DFT results

Formula, Space group, Functional, Result, experiment
OsOBrCl, #44, r2SCAN+rVV10, magnitude of C_Q(Br) 343 MHz; max. NQR freq. (Br) 174 MHz; chlorine electric field gradient (V_zz) -19.2 ×10²¹ V/m²; Cl quadrupolar asymmetry parameter η_Q 0.55; magnitude of C_Q(Cl) 37.9 MHz; max. NQR freq. (Cl) 19.9 MHz, -
silver manganese plutonium oxide (AgMnPuO6), #163, r2SCAN meta-GGA, total magnetic moment per atom 0.4 Bohr magnetons per atom, -
LaPdCuAs2, I-4m2, r2SCAN meta-GGA, average volume per atom 19 A^3/atom, -
La-Ag-In compound La3Ag3In8, #71, r2SCAN meta-GGA, enthalpy of formation -0.5 eV per atom, -
La4SbTe2S, #10, r2SCAN+rVV10, 5d-projected local density of states at the Fermi level per eV per lanthanum atom 0.71; 4f-projected local density of states at the Fermi level per eV per lanthanum atom 0.14; 5s-projected local density of states at the Fermi level per eV per antimony atom 0.003; 5p-projected local density of states at the Fermi level per eV per antimony atom 0.083; 5s-projected local density of states at the Fermi level per eV per tellurium atom 0.003; 5p-projected local density of states at the Fermi level per eV per tellurium atom 0.076, -
C10H12BrNO2, #4, r2SCAN+rVV10, H–N nearest-neighbor distance 1.03 Å; C–H nearest-neighbor distance 1.08 Å; C–O nearest-neighbor distance 1.24 Å; smallest carbon–carbon separation d_min 1.38 Å; C–Br nearest-neighbor distance 1.90 Å, -
C10H12BrNO3S, #4, HSE06 hybrid DFT, theoretical energy gap 4.6 eV, -
Ce-Zn-Ga compound CeZnGa, #194, r2SCAN meta-GGA, average volume per atom 22 A^3/atom, -
iron palladium telluride (FePd2Te2), #72, r2SCAN meta-GGA, μ_Fe 2.95 Bohr magnetons; μ_Te -0.04 Bohr magnetons, -
Hf-Zr-Mn-Rh compound HfZrMnRh, #99, r2SCAN meta-GGA, mean imaginary dielectric constant ε₂ due to interband transitions at wavelengths of 800 to 2500 nm 44, -
Ba2ZnSc(BO3)3, P-1, r2SCAN meta-GGA, rigidity modulus 40.5 GPa; Young modulus 104 GPa; Poisson's ratio ν 0.29; theoretical density 4.49 g/cc; bulk modulus under hydrostatic loading 75.6 GPa; universal anisotropy factor A_U 1.3, -
ordered CaPt2Ge0.5Si1.5, #115, r2SCAN meta-GGA, interband contribution to ε_2 at 0.5 eV 42; interband contribution to ε_2 at 0.75 eV 59; interband contribution to ε_2 at 1 eV 46; interband contribution to ε_2 at 1.25 eV 31; interband contribution to ε_2 at 1.5 eV 23; interband contribution to ε_2 at 2 eV 12, -
hafnium iron silicide (Hf4FeSi), #124, r2SCAN meta-GGA, saturation magnetization 0.090 T; spin polarization at the Fermi level -10 %, -
SrLa3Rh8, R3m, r2SCAN meta-GGA, bare conduction-electron plasma energy E_p 3.72 eV; smallest eigenvalue of the unscreened plasma frequency tensor 3.55 eV; lowest plasmon energy 9.91 eV; localised surface plasmon Q factor (−ε_1/ε_2) for 633 nm light 0.47; solar absorptance of an opaque sample 37 %; T_vis of a 10 nm film 25 %, -
Y2SbBr2, #164, r2SCAN+rVV10, density of states at the Fermi level with spin-orbit coupling 0.30 per eV per atom, -
NaYCoWO6, P21, r2SCAN+U, rigidity modulus 65.9 GPa; Young modulus 172 GPa; Poisson's ratio ν 0.30; theoretical density 6.50 g/cc; bulk modulus under hydrostatic loading 144 GPa; universal anisotropy factor A_U 0.04, -
Y-Rh-Ga compound YRhGa, #62, r2SCAN meta-GGA, 4d-projected local density of states at the Fermi level per eV per yttrium atom 0.60; 4d-projected local density of states at the Fermi level per eV per rhodium atom 0.41; 4s-projected local density of states at the Fermi level per eV per gallium atom 0.036; 4p-projected local density of states at the Fermi level per eV per gallium atom 0.53, -
Hf6Fe5Ni, Immm, r2SCAN meta-GGA, mean Hf Bader volume 14.0 Å³; mean Fe Bader volume 17.1 Å³; mean Ni Bader volume 17.3 Å³, -
Ca2SnSbO6, P21/m, r2SCAN meta-GGA, enthalpy of formation -2.3 eV per atom, -
Ca-In-Ga compound Ca5In2Ga2, #64, r2SCAN meta-GGA, bare conduction-electron plasma energy E_p 2.73 eV; smallest eigenvalue of the unscreened plasma frequency tensor 2.21 eV; lowest plasmon energy 11.16 eV; localised surface plasmon Q factor (−ε_1/ε_2) for 633 nm light 0.16; solar absorptance of an opaque sample 40 %; T_vis of a 10 nm film 31 %, -
Zn-Bi compound ZnBi, #194, r2SCAN+rVV10, average volume per atom 24 A^3/atom, ZnBi (P63mc): volume 33.44 Å³/atom (diffraction)
Sr4Ge5Si2, P2/m, r2SCAN meta-GGA, DOS at E_F 0.44 per eV per atom, -
Ti-V-Mn compound Ti5VMn4, #123, r2SCAN meta-GGA, interband contribution to ε_2 at 0.5 eV 74; interband contribution to ε_2 at 0.75 eV 42; interband contribution to ε_2 at 1 eV 27; interband contribution to ε_2 at 1.25 eV 20; interband contribution to ε_2 at 1.5 eV 16; interband contribution to ε_2 at 2 eV 16, -
cesium potassium beryllium phosphide (Cs2K2BeP2), #166, r2SCAN+rVV10, ΔE_hull 11 meV atom⁻¹; cohesive energy per atom 2.57 eV per atom; theoretical density 2.74 g/cc, -
Y-Pt compound YPt, #63, r2SCAN meta-GGA, stiffness coefficient c44 48.5 GPa; stiffness coefficient c55 43.5 GPa; stiffness coefficient c66 29.7 GPa, -
AcGaAlH, P3m1, r2SCAN meta-GGA, Al–H nearest-neighbor distance 1.81 Å; Ga–Al nearest-neighbor distance 2.55 Å; Ac–H nearest-neighbor distance 2.59 Å, -
YNb3S6, P63/mcm, r2SCAN meta-GGA, band-gap shift per unit pressure 5.6 meV/GPa; theoretical band gap volume deformation potential -0.51 eV; theoretical logarithmic volume derivative of the minimum direct bandgap -1.48 eV; bulk modulus under hydrostatic loading 91.4 GPa, -
MoNi12Sb3, P4/mmm, r2SCAN meta-GGA, density of states at the Fermi level with spin-orbit coupling 0.84 per eV per atom, -
strontium bismuth oxide (Sr2Bi2O7), #74, r2SCAN meta-GGA, bulk modulus B 117 GPa, -
Ti2Ni2SnSb, I-42d, r2SCAN meta-GGA, product of resistivity and electron mean free path along the least favourable axis 20.3 ×10⁻¹⁶ Ω m², -
Sc3AsSe2, C2/m, r2SCAN meta-GGA, bare conduction-electron plasma energy E_p 4.13 eV; smallest eigenvalue of the unscreened plasma frequency tensor 3.81 eV; lowest plasmon energy 18.41 eV; solar absorptance of an opaque sample 53 %; T_vis of a 10 nm film 70 %; hyperbolic window width 0.00 eV, -
Sr-La-In compound SrLaIn, #194, r2SCAN meta-GGA, n(In 5p) per atom summed over filled states 2.8; occupied In 5p band center relative to the Fermi level -1.17 eV, -